HSE06@PBE gives InAl2BN4 (Amm2) a calculated lowest direct bandgap of 1.271 eV.
PBE predicts that Mn15Co (Pm-3m) (remark: doubtful: it includes the strain energy of another functional's geometry) has a ΔEf of 0.1 eV per atom.
GFN1-xTB (tight binding) gives Sn5SiGe6 (P31m, No. 157) ((0001) in-plane biaxial strain of +1%) a cell volume per atom of 28 Å³ per atom.
PET-OMat-S (machine-learned potential) gives a sheet of Al5Ga3Te4Se4 (-0.8% biaxial strain in its plane) an E_strained − E_unstrained of 1.065 meV atom⁻¹ and a mean in-plane 2D stress (positive = tensile) of -0.632 N/m.
PBE gives ordered Si0.5Sn0.5 (C2/c, No. 15) ((001) in-plane biaxial strain of -0.5%) an E_strained − E_unstrained of 0.429 meV atom⁻¹ and a mean biaxial stress (tension positive) of -0.501 GPa.
LDA predicts that Sb10Se3 (R-3m, No. 166) has a calculated E_gap of 0.0 eV.
PBEsol predicts that Ta3SbO10 (Pm) (remark: doubtful) has a hole effective mass (harmonic mean over directions) of 4.468 m_e.
PBE gives Ga4Sb3Bi (P-4m2, No. 115) a compression modulus of 40 GPa.
PET-MAD-S 1.6 (machine-learned potential) gives ZrHfGe2 (Pmmn) a ΔEf of -0.5 eV per atom.
r2SCAN gives Li7TaO6 (R3, No. 146) ((0001) in-plane biaxial strain of +0.5%) a calculated lowest direct bandgap of 5.098 eV.
PBE predicts that Ga5AlAs6 (C222, No. 21) has a hole effective mass (harmonic mean over directions) of 0.071 m_e.
GFN1-xTB (tight binding) gives Al3P2As (Cc) a GH of 35.35 GPa, an E_VRH of 90.67 GPa, a highest zone-center phonon frequency of the computed cell of 401.3 1/cm and an energy relative to the ordered Imm2 structure of 0.288 meV atom⁻¹.
optB88-vdW gives ZrS2 (P-3m1, No. 164) a cell volume per atom of 23 Å³ per atom.
PBEsol gives BiVTe4 (P2/m, No. 10) a cell volume per atom of 29 Å³ per atom.
PBE predicts that Fe3GaB (Pm-3m, No. 221) (ISPIN = 1) has a cell volume per atom of 11 Å³ per atom.
PBEsol gives ordered In0.5Sc0.5N (P3m1, No. 156) (using the InAlN2 cell parameters) a GH of 28.32 GPa, an E_VRH of 81.83 GPa, a stiffness matrix element C11 of 307.1 GPa, a stiffness matrix element C12 of 234.2 GPa and a stiffness matrix element C13 of 213.9 GPa.
PBE gives ordered Hg0.5Zn0.5S0.5Te0.5 (R3m, No. 160) a calculated E_gap of 0.0 eV.
PET-OMAD-S (machine-learned potential) gives PtAg2 (Fm-3m) a stiffness matrix element C11 of 115.3 GPa, a stiffness matrix element C12 of 121.2 GPa and a stiffness matrix element C44 of 1.50 GPa.
HSE06 gives a sheet of GeBi2Te4 (remark: doubtful) an E_vac − E_CBM of 4.7 eV.
r2SCAN gives KScSn2O6 (Pmm2, No. 25) a mass per unit volume of 5.096 g cm⁻³, a mean NN distance of 2.076 Å, a lattice parameter along the a axis of 3.419 Å, a b lattice parameter of 7.742 Å, a lattice constant c of 5.140 Å and an avg. NN distance at the Sn site (5 neighbors) of 2.014 Å.
SevenNet-0 (machine-learned potential) gives TaHfCN (R3m) a ΔEf of -1.2 eV per atom.
LDA predicts that TiNbVN3 (Imm2, No. 44) ((100) in-plane biaxial strain of +3%) has a longest Ti–X distance (X = first-shell neighbor) of 2.170 Å and a relative change in the (100) interplanar spacing of -1.983 %.
When unstrained TiO2 (anatase, I41/amd) is measured, the smallest direct gap is 3.5 eV. PBE0 gives TiO2(B) (C2/m, No. 12) ((001) in-plane biaxial strain of +2.4%) a calculated lowest direct bandgap of 5.192 eV.
SevenNet-l3i5 (machine-learned potential) gives ZrSiC2 (P4/mmm, No. 123) (remark: doubtful: it relaxed to a cell whose proportions differ from the given one's by over 8%) a ΔEf of 0.3 eV per atom.
PBE gives ordered CaZr0.5Ti0.5O3 (P4/mmm, No. 123) (remark: doubtful) an electron band mass of 0.67 m_e.
PBE gives VNiSn (Cmcm, No. 63) a net magnetic moment μ of 0.0 μB/atom.
MACE-MPA-0+D3(BJ) (machine-learned potential) predicts that In4Ga2P3Sb3 (Cm, No. 8) ((001) in-plane biaxial strain of +0.8%) has a cell volume per atom of 28 Å³ per atom.
revTPSS gives In2O (Pn-3m, No. 224) (at a pressure of 2 GPa) a N(E) within ~0.2 eV of EF of 0.495 states/eV per atom.
r2SCAN gives Co2NiAg (R3m, No. 160) a calculated E_gap of 0.0 eV.
Measurements on Hf2Cu (I4/mmm) find a volume of 18.64 Å³/atom (diffraction). PBEsol predicts that MoSi2-type Hf2Cu (I4/mmm) has a cell volume per atom of 18 Å³ per atom.
PBEsol predicts that VFeC (P3m1) (at 2 GPa) has a cell volume per atom of 10 Å³ per atom.
LDA predicts that ordered Cd0.5Hg0.5S0.5Se0.5 (Pmm2, No. 25) has a GH of 15.84 GPa, an E_VRH of 43.69 GPa, a Hill-averaged Poisson ratio of 0.379, a longitudinal sound speed in the polycrystalline material of 3.480 km/s, a shear sound speed (polycrystalline) of 1.534 km/s and a Debye temperature derived from elastic moduli of 173.7 K.